Simulation summary

HfZrSi4C6 (Cm) by MACE-MPA-0 (machine-learned potential) -> Hill-averaged shear modulus G_H 55.82 GPa, modulus of elasticity (Hill average) 150.6 GPa, maximum phonon frequency at Γ (simulation cell) 668.2 cm^-1, Poisson's ratio from the Hill-averaged bulk and shear moduli 0.349, longitudinal sound velocity v_l (polycrystalline) 6.784 km/s, polycrystalline shear wave velocity 3.264 km/s
Cu3NiMg2 (No. 166), point defect Ca(Mg), substitution level 1/8 by vdW-DF-cx (remark: doubtful: it includes the strain energy of another functional's geometry) -> substitutional energy -0.09 eV
Cd2Cs2OSe2 (No. 2) by hybrid DFT (HSE06) -> mean atomic volume 30.2 Å³/atom
SnPtMg2 (No. 123) by DFT (PBEsol) -> formation energy per atom -0.52 eV per atom
Ni6PdCo5(010) surface (No. 65), 5.2 Å thick layer by EAM (force field) -> surface energy per unit area 1.98 J/m2
Fe2SrBaO6 (No. 123), point defect V(Ba)×, supercell size: 40 atoms by DFT (r2SCAN) (remark: doubtful: two programs disagree under PBEsol) -> total spin moment m_s of the cell 30.98 Bohr magnetons
Sc4Ru3Co (I4/mmm) by DFT (r2SCAN) -> mean atomic volume 16.0 Å³/atom
D022 Al3Ti by AM05 -> density of states N(E) averaged over approximately E_F ± 0.4 eV 0.456 states/eV per atom
CuTiZr, (110)-oriented film, around 9 angstroms thick, outermost copper swapped out for gold by DFT (PBEsol) -> mean nearest-neighbour distance 2.701 Å, out-of-plane distance between the outermost atoms 6.680 Å, substituent–host NN distance in the slab 2.633 Å
Bi2In2Zr5Hf3 (No. 44) by SevenNet-0 (machine-learned potential) -> formation energy per atom -0.20 eV per atom
Pu2Rh2In (P4/mbm), (100) surface, 11.1 Å film by hybrid DFT (HSE06) -> E_vac − E_F 3.12 eV
eldfellite (FeNaS2O8) by DFT (r2SCAN) (remark: not the ground state) -> unit-cell edge length a 8.020 Å, b-axis length 5.202 Å [experiment: a = 8.02, b = 5.14, c = 7.18 Å (on the paper's own axes)]
TlCs2Cl5 (No. 107) by DFT (PBEsol) -> incompressibility 10 GPa
Cu2AgMg (No. 119) by MACE-MPA-0 (machine-learned potential) -> formation energy per atom -0.05 eV per atom
La2YRhPd2Sn3, (010) film, about 13 Å thick ({10-10} on the underlying hexagonal axes), with Lu for the outermost La by HISS -> density of states N(E) averaged over approximately E_F ± 0.2 eV 0.410 states/eV per atom
Pd2Ti(001) surface (No. 139), 12.9 Å thick layer by r²SCAN+SOC -> E_vac − E_F 4.61 eV